Simulation summary

1. Co5Cu (P-6m2), +3% biaxial strain in the (0001) plane: GGA-PBE net spin moment 1.34 Bohr magnetons per atom
2. monoclinic InSbSeTe<sub>2</sub> (P2<sub>1</sub>/m): LDA volume per atom 28.8 Å³/atom
3. hexagonal AuNaTe (P6<sub>3</sub>/mmc): GGA-PBE volume per atom 27.7 Å³/atom; vs measured: volume = 25.54 Å³/atom (diffraction)
4. PtNi3Al4 (R3), on the lattice of PtNi3Ga4: PW91 D(E) averaged from about 0.2 eV below to about 0.2 eV above E<sub>F</sub> 0.286 states/eV per atom
5. monoclinic Al<sub>5</sub>CoCu (Cm), -1.2% uniaxial strain along [010]: r²SCAN unit-cell parameter a 11.96 Å, lattice parameter b 2.664 Å, lattice parameter c 6.362 Å, mass density 4.352 g cm⁻³, average nearest-neighbour interatomic distance 2.506 Å, distance from aluminum to the closest atom in its first coordination shell 2.463 Å
6. trigonal ordered Mg<sub>0.25</sub>Hg<sub>0.25</sub>Zn<sub>0.5</sub>S (P3m1), +1.2% biaxial strain in the (0001) plane: HSE06@PBE calculated direct band gap 1.873 eV
7. monoclinic Co<sub>6</sub>HfSi<sub>6</sub>Zr<sub>2</sub> (C2/m), +3% biaxial strain in the (100) plane: r²SCAN D(E) averaged from about 0.4 eV below to about 0.4 eV above E<sub>F</sub> 0.608 states/eV per atom, E<sub>strain</sub> 25.91 meV atom⁻¹, average in-plane stress (σ<sub>xx</sub> + σ<sub>yy</sub>)/2 (tensile > 0) 9.468 GPa
8. orthorhombic GeIrPdSi (Pmn2<sub>1</sub>): PET-OMat-S (machine-learned potential) (remark: without LO-TO splitting) highest Γ-point phonon frequency 378 cm-1
9. L12 YAl3 (Pm-3m): GGA-PBEsol volume per atom 18.8 Å³/atom
10. GaAlO3 (Cm), +2% uniaxial strain along [010], other dimensions held: GGA-PBE average nearest-neighbour interatomic distance 1.850 Å, distance from oxygen to the closest atom in its first coordination shell 1.793 Å, longest O–neighbour distance in the first coordination sphere 2.103 Å
11. monoclinic ordered Ge<sub>0.1875</sub>Si<sub>0.8125</sub> (Cm), -1% uniaxial strain along [100]: AM05 (remark: doubtful) m<sub>e</sub>* 0.28 m0
12. monoclinic ordered In<sub>0.25</sub>Ga<sub>0.25</sub>Al<sub>0.5</sub>N (Cm), +4.5% uniaxial strain along [001], other dimensions held: PBE+D4 E<sub>strain</sub> 22.36 meV atom⁻¹, longitudinal stress in uniaxial tension (+) or compression (−) 12.88 GPa
13. orthorhombic Ag<sub>10</sub>BaLa (Pmmm): r²SCAN (remark: doubtful: it includes the strain energy of another functional's geometry) enthalpy of formation -0.06 eV atom⁻¹
14. trigonal Re<sub>3</sub>S<sub>2</sub>Se<sub>6</sub>W (P3m1): PBE+rVV10L (remark: doubtful: it includes the strain energy of another functional's geometry) enthalpy of formation -0.26 eV atom⁻¹
15. tetragonal AsOSbZn (P4/nmm): SevenNet-0 (machine-learned potential) volume per atom 18.0 Å³/atom
16. TiTaW6 (Pmmm), +0.8% biaxial strain in the (001) plane: r²SCAN volume per atom 16.3 Å³/atom